First-principles data

With B3LYP, we obtain for ZnHg4Se2Te3 (space group I-4m2, no. 119) (in the CdHg4Se2Te3 lattice) a computed minimum direct band gap of 0.242 eV.

With HSE06+D3, we obtain for Ga3AlTeSe3 (space group P3m1) (+1% biaxial strain in the (0001) plane) a computed E_g of 1.20 eV.

Calculations on Au6In5Bi (space group R32, no. 155) with DFT (PBEsol) yield an electronic DOS in a window of about ±0.4 eV centered on the Fermi energy of 0.367 states/eV per atom.

Calculations on Ti6IrCu (space group I4/mmm, no. 139) with LAK yield an electronic DOS in a window of about ±0.2 eV centered on the Fermi energy of 0.869 states/eV per atom.

Calculations on Ir5CuAl4 (space group P4/mmm, no. 123) (biaxially strained by -1.5% in the (001) plane) with DFT (PBEsol) yield a volume per atom of 13.1 Å^3/atom.

With TASK, we obtain for UNiCu4 (space group F-43m) a computed minimum direct band gap of 0.392 eV.

With M11-L, we obtain for Si2PN3 (space group P21, no. 4) an electron band mass of 0.60 m0.

In the lab, Ni3Sn (P63/mmc) shows a band gap of 0 eV (a metal, no gap). With r2SCAN meta-GGA, we obtain for Ni3Sn (space group I4/mmm, no. 139) a computed E_g of 0.00 eV.

Calculations on SrBr2 (space group P63/mmc) with DSH yield a computed E_g of 4.98 eV.

Calculations on Ti2InN (space group P63/mmc) (+1.5% biaxial strain in the (0001) plane) with PBEsol+DMFT yield a maximum dynamically screened moment of a d shell in the paramagnetic state of 0.119 μB, a largest instantaneous d-electron local moment of 1.565 μB and a quasiparticle mass renormalization of 1.215.

With HSE06+D3, we obtain for Hf2SnS2Se4 (space group P3m1) (at 3 GPa) a volume per atom of 22.6 Å^3/atom.

With HSE06+BSE, we obtain for BaSrYVO6 (space group I-4, no. 82) a binding energy of the lowest zero-momentum exciton of 0.849 eV.